Calculated properties

* zinc-blende GaN [F-43m]: HSE06@PBE theoretical lowest direct bandgap 2.749 eV; vs measured: band gap 3.3 eV (zincblende, 0 K, direct)
* trigonal Sc$_2$LaN$_3$ [P-3m1, trigonal]: HSEsol (remark: doubtful: the step to a band edge, which was taken from another method's bands, may not hold here) theoretical lowest direct bandgap 0.952 eV
* InSb, under 8 GPa pressure: PBE+D3(BJ)+SOC theoretical lowest direct bandgap 0.205 eV; vs measured: InSb (sphalerite, F-43m) at ambient pressure: band gap 0.17 eV (300 K, direct)
* elpasolite LaLiCs$_2$Cl$_6$: HSE06 theoretical lowest direct bandgap 6.350 eV
* Mg3ZnO4 [C2/m]: GGA-PBE theoretical lowest direct bandgap 3.497 eV
* tetragonal ordered CdSe$_{0.8}$Te$_{0.2}$ [I-4m2, tetragonal]: GGA-PBEsol theoretical lowest direct bandgap 0.329 eV; vs measured: CdSe0.8Te0.2 (alloy, P63mc): band gap 1.56 eV (film, optical absorption)
* tetragonal ordered CdS$_{0.4}$Se$_{0.4}$Te$_{0.2}$ [I-4m2, tetragonal]: r²SCAN theoretical lowest direct bandgap 0.931 eV
* calcite (CaCO$_3$), +2.25% shear, axes [1-100] and [0001]: HSE06@PBE theoretical lowest direct bandgap 7.372 eV
* hexagonal GeSb$_4$Te$_7$ [P-3m1, trigonal]: HSE03 theoretical lowest direct bandgap 0.408 eV
* AuGaI4 [C2/m], at 3 GPa: HSE06@PBE theoretical lowest direct bandgap 1.134 eV
* tetragonal Li$_3$PS$_4$ [I-42m, tetragonal], under 5 GPa pressure: GW (G0W0 from PBE) theoretical lowest direct bandgap 4.431 eV
* anatase TiO2 [I41/amd], +1% uniaxial strain along [001]: GW (G0W0 from PBE) theoretical lowest direct bandgap 4.058 eV; vs measured: unstrained TiO2 (anatase, I41/amd): smallest direct gap 3.5 eV
* Pb2TiSnO6 [P4/mmm]: GGA-PBE theoretical lowest direct bandgap 1.879 eV
* orthorhombic CdPb$_3$S$_4$ [Pmmm, orthorhombic], ε$_{biax}$ = -1% in the (001) plane: rSCAN theoretical lowest direct bandgap 0.473 eV
* rhombohedral ordered Ga$_{0.5}$Al$_{1.5}$O$_3$ [R-3, rhombohedral], uniaxial strain ε = -3% along [0001]: GGA-PBEsol theoretical lowest direct bandgap 5.020 eV; vs measured: Ga0.5Al1.5O3 (alloy, R-3c): band gap 7.88 eV (film, XPS energy-loss onset)
* delafossite RhCuO$_2$ [R-3m, rhombohedral], uniaxial strain ε = +1.6% along [1-100]: HSE06 theoretical lowest direct bandgap 3.029 eV
* BiSbSe2Te [R3m]: optB88-vdW theoretical lowest direct bandgap 0.246 eV; vs measured: BiSbSe2Te (tetradymite solid solution, R-3m): band gap 0.3 eV (77 K, scanning tunneling spectroscopy)
* arsenopyrite (FeAsS), +4.5% shear, axes [100] and [010]: HSE06 theoretical lowest direct bandgap 1.769 eV; vs measured: unstrained FeAsS (P21/c): band gap 0.78 eV
* t-ZrO$_2$, under 3 GPa pressure: GW (G0W0 from LDA) theoretical lowest direct bandgap 5.892 eV; vs measured: ZrO2 (tetragonal, P42/nmc): smallest direct gap 5.87 eV (film, nanostructure, 5 nm layers in Al2O3 nanolaminate, Al2O3 absorption subtracted, optical transmission and reflection)
* SnGeRhVS$_6$, sheet: optB86b-vdW theoretical lowest direct bandgap 0.453 eV
* Ba3Sn2 [P43212], +0.5% uniaxial strain along [001]: PBE0@PBE theoretical lowest direct bandgap 1.619 eV
* Al3P2As [P3m1]: PBE+D3 theoretical lowest direct bandgap 2.412 eV
* trigonal ordered In$_{0.5}$Ga$_{0.5}$N [P3m1, trigonal], under 6 GPa pressure: r²SCAN theoretical lowest direct bandgap 0.784 eV; vs measured: In0.5Ga0.5N (alloy, wurtzite, P63mc): band gap 1.75 eV (film, 295 K, optical absorption)
* β-Si3N4 [P63/m], started as P63/m: HSE06 theoretical lowest direct bandgap 5.936 eV; vs measured: Si3N4 (Fd-3m): band gap 5.05 eV